CoI3 (C2/m) was studied in GLLB-SC (remark: doubtful), where its mean electron effective mass equals 1.14 m_e.
PtCrF6 (P-1, no. 2) (at the lattice parameters of CuPtF6) was studied in HSE06, where its net magnetic moment equals 0.2 μB/atom.
Al3Cu3Ni3NbTi2 (Imm2, no. 44) (pressure: 15 GPa) was studied in r2SCAN, where its lattice constant a equals 4.086 Å, its lattice constant b equals 12.26 Å, its lattice constant c equals 5.822 Å, its density equals 7.244 g/cm³, its mean distance to the nearest neighbour equals 2.476 Å and its shortest distance from Ti to its first shell of neighbours equals 2.474 Å.
Within rev-vdW-DF2, PS2 (C2/m, no. 12) (at the lattice parameters of AsS2) is found to have a mean electron effective mass of 0.51 m_e.
Within PBEsol, AlErP2O8 (I-4m2, no. 119) (at the lattice parameters of ErScP2O8) is found to have a largest spin moment on one atom of 2.901 μB.
InKS (Cmcm, no. 63) was studied in vdW-DF (remark: doubtful: it includes the strain energy of another functional's geometry), where its formation energy equals -1.0 eV/atom.
Within PBEsol, Rb2CuNiCl6 (P-3m1) (+2% biaxial strain in the (0001) plane, other dimensions held) is found to have a theoretical band gap of 0.0 eV.
Cu5NiRu2 (C2/m, no. 12) was studied in r2SCAN, where its volume equals 12 Å³/atom.
GaNi5Se2 (I4/mmm, no. 139) (-3% (001) biaxial strain) was studied in r2SCAN+rVV10, where its volume equals 14 Å³/atom.
Within mBJ, Ga2In3PAs4 (Cm, no. 8) is found to have a theoretical smallest direct gap of 0.987 eV.
Within mBEEF, C24H14N2O2S2 (P2_1/c, no. 14) (remark: doubtful: it includes the strain energy of another functional's geometry) is found to have a formation energy of -0.1 eV/atom.
Within WC, Pb2Rh (Fm-3m, no. 225) is found to have a density of states within about 0.2 eV of the Fermi level of 0.516 states/eV per atom and a mean Fermi velocity of 7.257 10⁵ m/s.
Within PBEsol, MgZnLa2In2 (Cmme) (remark: doubtful: it relaxed to a cell whose proportions differ from the given one's by over 8%) is found to have a formation energy of -0.3 eV/atom.
Within r2SCAN, Pt2Mo-type Ni2V (Immm, no. 71) is found to have a volume of 11 Å³/atom. When it is measured, the volume is 11.57 Å³/atom (diffraction).
Rh3Zn (Imm2) (+1.5% biaxial strain in the (100) plane) was studied in PBEsol, where its density of states within about 0.2 eV of the Fermi level equals 0.737 states/eV per atom, its mean Fermi velocity equals 3.990 10⁵ m/s, its energy relative to the unstrained cell equals 8.259 meV/atom and its mean in-plane stress, positive in tension equals 6.707 GPa.
Within r2SCAN, NiCoHf2Si2Ge2 (P1, no. 1) (P1 atomic arrangement with 50% mixed pairs) is found to have a formation energy of -0.4 eV/atom.
L12 TiCo3 (Pm-3m) (-3% biaxial strain in the (110) plane) was studied in PBEsol, where its mean Fermi velocity equals 2.491 10⁵ m/s, its spin polarisation near the Fermi level equals -18.90 %, its largest spin moment on one atom equals 0.237 μB and its mean in-plane stress, positive in tension equals -12.56 GPa.
L12 Pt3Hf (Pm-3m, no. 221) was studied in PBEsol, where its Poisson's ratio (Hill average) equals 0.291, its longitudinal speed of sound in a polycrystal equals 4.612 km/s, its transverse speed of sound in a polycrystal equals 2.505 km/s and its elastic Debye temperature equals 331.4 K.
Within LDA, NiCoPdV (Pmmm, no. 47) is found to have a transverse speed of sound in a polycrystal of 3.614 km/s and an elastic Debye temperature of 532.4 K.
AlV2 (Cmcm, no. 63) was studied in r2SCAN (remark: without LO-TO splitting), where its highest zone-center phonon frequency equals 392 cm-1.
MoSrBa2O6 (Fm-3m, no. 225) was studied in PET-OMAD-S (machine-learned potential), where its lowest optical phonon at the zone centre (negative if imaginary) equals -145.3 cm⁻¹.
Within optPBE-vdW, ZrHf3Sb2As2 (P-3m1, no. 164) (P-3m1 atomic arrangement with 5% mixed pairs) is found to have a density of states within about 0.4 eV of the Fermi level of 0.293 states/eV per atom.
Ga2In3P5 (I-4m2, no. 119) was studied in MACE-MPA-0 (machine-learned potential), where its formation energy equals -0.3 eV/atom.
Within r2SCAN+D3(BJ), In2Zn2S5 (R3m, no. 160) (-0.75% (11-20) biaxial strain) is found to have a theoretical smallest direct gap of 0.465 eV. As measured, unstrained In2Zn2S5 (IIIa, R3m) has a band gap of 2.65 eV (77 K, direct, E perpendicular to c, reflection).